Calculated properties

compound & space group & system & functional & remark & computed lowest direct bandgap [eV] & experiment \\
\hline
γ-Ge3N4 & - & uniaxial ε_[110] = +2%, ε_⊥ = 0 & HSE & - & 2.827 & - \\
rock-salt MgS & Fm-3m & -1.5% biaxial strain in the (001) plane & GW (G0W0@PBE) & - & 5.168 & - \\
BiPS3 & - & 2D slab & GGA-PBE & - & 0.779 & - \\
CuBr & - & sheet, on the lattice of CuI & HSE & - & 3.192 & - \\
Mo4STe7 & P3m1, #156 & biaxial ε_∥ = -2.4%, (0001) plane & LDA & - & 0.365 & - \\
Na3AgS2 & Ibam & +1% biaxial strain in the (001) plane, other dimensions held & HSE06@PBE & - & 3.570 & - \\
Al2PAs & Cm, #8 & in the Ga2PAs lattice & HSE06@PBE & - & 2.414 & - \\
Cd4Zn2S3Se3 & P3m1, #156 & - & HSE06@PBE & - & 1.411 & - \\
Sb2S3 & R-3m & - & PBE+D3(BJ) & - & 0.218 & Sb2S3 (Pnma): smallest direct gap = 1.72 eV (single crystal, direct, optical absorption) \\
LiInO2 & I41/amd & -2.4% biaxial strain in the (001) plane & GGA-PBE & - & 2.661 & - \\
Mg4Se3Te & Cm & - & GGA-PBEsol & - & 1.941 & - \\
BiSb3SeTe5 & Cm, #8 & biaxial ε_∥ = -2%, (001) plane & HSE03 & - & 0.422 & - \\
Si2GeO6 & C2, #5 & - & HSE06@PBE & - & 6.642 & - \\
W2Mo2SeTe7 & P3m1, #156 & biaxial ε_∥ = -2%, (0001) plane & rev-vdW-DF2 & - & 0.878 & - \\
WMoS2Se2 & P3m1 & +1.2% biaxial strain in the (0001) plane & HSE06@PBE & - & 1.973 & WMoS2Se2 (alloy, P63/mmc): optical gap = 1.74 eV (nanostructure, UV-Vis absorbance) \\
SnGeO4 & - & sheet, -1.6% uniaxial strain along a shortest lattice vector & HSE & - & 4.976 & - \\
Ga2AlP3 & P3m1, #156 & in the Ga2AlAs3 lattice & HSEsol & - & 1.654 & - \\
PbSnO2 & - & 2D slab, uniaxial strain ε_xx = -0.75%, x ∥ shortest lattice vector & HSE & - & 3.424 & - \\
SnGe2N4 & R3m, #160 & +2.4% (0001) biaxial strain, out-of-plane dimension fixed & rev-vdW-DF2 & - & 0.322 & - \\
4H-SnS2 & - & - & HSE06+D3(BJ) & - & 2.232 & SnS2 (CdI2 type, P-3m1): smallest direct gap = 2.88 eV (single crystal, forbidden direct transitions, optical absorption) \\
In4P3As & P3m1, #156 & - & GGA-PBEsol & - & 0.272 & - \\
HfGeO4 & Cmmm, #65 & - & GW (G0W0@PBEsol) & - & 3.368 & - \\
Bi3Te2Se & P3m1, #156 & biaxial ε_∥ = -0.8%, (0001) plane & PBE+D3(BJ) & doubtful: the gap is so narrow that the bands may be crossed or inverted & 0.122 & - \\
GaAlO3 & R32, #155 & - & GGA-PBE & - & 4.193 & GaAlO3 (alloy, R-3c): band gap = 6.45 eV (film, XPS energy-loss onset) \\
MgZn5O6 & R3, #146 & - & GGA-PBEsol & - & 1.089 & - \\
GaS & P-6m2 & - & PBE0 & - & 3.189 & GaS (P63/mmc): smallest direct gap = 2.92 eV (modulated reflectance at room temperature) \\
willemite-II Si3N4 & - & +0.8% axial strain in the [001] direction & HSE06@PBE & - & 5.660 & unstrained Si3N4 (Fd-3m): band gap = 4.85 eV (powder, soft X-ray emission and absorption) \\
Ba2ZrTiO6 & Fm-3m, #225 & -1% axial strain in the [111] direction & GGA-PBE & - & 2.291 & - \\
Zn5Se3Te2 & Imm2, #44 & +1% axial strain in the [001] direction & GGA-PBEsol & - & 0.770 & - \\
CaCdZnSb2 & P3m1, #156 & biaxial ε_∥ = +1%, (0001) plane & rSCAN & doubtful: the gap is so narrow that the bands may be crossed or inverted & 0.246 & - \\
ZrO2 & Pca21 & -1.2% uniaxial strain along [100] & HSE06@PBE & - & 6.038 & unstrained ZrO2 (monoclinic, P21/c): smallest direct gap = 5.3 eV (electron energy loss spectroscopy) \\
GaBNP & P-6m2, #187 & in the AlBNP lattice & PBE+D3 & - & 0.911 & - \\